r2SCAN+rVV10 predicts that HfZrNb₂O₈ in Cm, #8 (remark: doubtful: it includes the strain energy of another functional's geometry) has a formation energy of -3.31 eV/atom. GGA-PBEsol predicts that LuCuO₂ in R-3m, #166 has a bulk modulus of 134 GPa. r²SCAN gives Hf₄Fe₄Cu₂Rh₂AlIn₃ in Fmm2, #42 ((001) biaxial strain, ε = -1%) a density of states within about 0.4 eV of the Fermi level of 0.632 states/eV per atom, a spin polarisation near the Fermi level of -8.81 % and a largest spin moment on one atom of 2.132 μB. DFT-LDA predicts that hcp In in P6₃/mmc, #194 has a volume of 24.6 Å³/atom. Experimentally, In (I4/mmm) has a volume of 26.02 Å³/atom (diffraction).